Calculated properties

Compound  Space group  Case  Method  Remark  Result  measured
MgCd₃S₂Se₂  R3m, no. 160  -  PET-OMat-S (machine-learned potential)  -  lowest optical phonon at the zone centre (negative if imaginary) 30.56 cm⁻¹  -
AuCu₂In  P4/mmm, no. 123  -  PBEsol  -  bulk modulus 138 GPa  -
CoNi7  Fm-3m  -  PBEsol+DMFT  -  largest lasting moment of a d shell in the paramagnet 1.343 μB; largest instantaneous moment of a d shell 1.777 μB; mass enhancement of the quasiparticles 2.512  -
Ba2SrCa  P4mm  -  r2SCAN  -  formation energy 0.02 eV per atom  -
Hf3ZrS2  P-3m1  -  HSE06  -  volume 19.5 Å³ per atom  -
beta-Ga₂O₃  -  +1.5% biaxial strain in the (010) plane  r2SCAN  -  volume 10.7 Å³ per atom  unstrained Ga2O3 (C2/m): volume 10.44 Å³/atom (273 K, diffraction)
chalcopyrite ZnGeP2  I-42d  -1.5% biaxial strain in the (001) plane, other dimensions held  AM05  -  calculated band gap 1.10 eV  unstrained ZnGeP2 (chalcopyrite, I-42d): band gap 2.2 eV (298 K)
ordered Sn₀.₂₅Ge₀.₆₂₅Si₀.₁₂₅  P3m1, no. 156  +3% uniaxial strain along [0001], other dimensions held  r2SCAN  -  energy relative to the unstrained cell 9.853 meV/atom; uniaxial stress, positive in tension 4.014 GPa  -
La₃Ni₂Au  P4/mmm, no. 123  -  PBEsol  -  volume 22.6 Å³ per atom  -
ferroelectric LiTaO3  R3c  at 15 GPa  HSE06  -  calculated band gap 5.76 eV  LiTaO3 (R3c) at ambient pressure: band gap 4.7 eV
I₈BrCl₃  P1, no. 1  -  PET-OMat-S+D3(BJ) (machine-learned potential)  -  volume 37.7 Å³ per atom  -
NiSnF6  R-3  at 10 GPa  r2SCAN  -  largest spin moment on one atom 1.754 μB  -
Ca₂GeSe₃  P3̄m1, no. 164  -  PBEsol  -  formation energy -1.40 eV per atom  -
Hf₂N₂Te  Immm, no. 71  -  HSE06  -  density 9.015 g/cm³; mean distance to the nearest neighbour 2.291 Å; lattice constant a 3.677 Å; lattice constant b 4.089 Å; lattice constant c 12.56 Å; mean distance from the Te site to its 4 nearest neighbours 2.955 Å  -
TaRuCoZn  F4̄3m, no. 216  -  r2SCAN  doubtful  resistivity at 300 K 18.0 μΩ cm  -
Nb₆RhNi  Pm3̄, no. 200  -  LDA  -  density of states within about 0.2 eV of the Fermi level 0.840 states/eV per atom  -
MgAlGaSnAs₄  I4̄, no. 82  -  optB86b-vdW  -  volume 25.5 Å³ per atom  -
IrPdCuAl  F-43m  -  LDA  -  density of states within about 0.2 eV of the Fermi level 0.368 states/eV per atom; mean Fermi velocity 5.546 10⁵ m/s  -
SrSnC  P4/nmm, no. 129  -  r²SCAN+rVV10  -  density of states within about 0.2 eV of the Fermi level 0.308 states/eV per atom  -
LaRh₃Al₂  P6/mmm, no. 191  on the lattice of LaAg3Al2  PBEsol  doubtful  density of states within about 0.2 eV of the Fermi level 0.791 states/eV per atom  -
Cs₄Cu₃Ag  Pmm2, no. 25  +1% biaxial strain in the (001) plane  PBEsol  -  energy relative to the unstrained cell 0.483 meV/atom; mean in-plane stress, positive in tension 0.202 GPa  -
ZnO  -  -3% biaxial strain in the (10-10) plane  LDA  -  energy relative to the unstrained cell 11.88 meV/atom; mean in-plane stress, positive in tension -5.372 GPa  -
Li2Be2PAs  P-6m2  -  PBEsol  -  hole mass (harmonic mean over directions) 0.377 m_e; shear modulus (Hill average) 41.98 GPa; Young's modulus (Hill average) 100.3 GPa; elastic constant C11 204.3 GPa; elastic constant C12 53.22 GPa  -
In₃AlAs₂Sb₂  P3m1, no. 156  -  GAM  without LO-TO splitting  highest zone-center phonon frequency 308 cm⁻¹  -
TiWCoPt  Pmmm, no. 47  -  HSE06  -  volume 13.9 Å³ per atom  -
InB₂NSb₂  Cm, no. 8  -  PBEsol  -  formation energy 0.18 eV per atom  -
WO₃  Im3̄, no. 204  -  r2SCAN  -  formation energy -2.27 eV per atom  WO3 (yellow, P21/c): formation enthalpy -840 kJ/mol (298 K)
Zn2SeTe  P3m1  at 0.5 GPa  WC  -  calculated band gap 0.41 eV  ZnSe0.5Te0.5 (alloy, F-43m) at ambient pressure: band gap 2.12 eV
RbZn₂BO₃Cl₂  R32, no. 155  at 3 GPa  DD-RSH-CAM+SOC  -  calculated band gap 8.50 eV  RbZn2BO3Cl2 (R32) at ambient pressure: optical gap 6.25 eV (UV absorption edge)
Si₅C₃  I4̄2m, no. 121  +3% uniaxial strain along [001], other dimensions held  r2SCAN  -  calculated smallest direct gap 0.548 eV  -
La4CuIn3  Pmm2  -  LDA  -  density of states within about 0.2 eV of the Fermi level 1.077 states/eV per atom  -
wurtzite ZnS  P6₃mc, no. 186  -  r2SCAN  -  volume 19.6 Å³ per atom  volume 19.81 Å³/atom (diffraction)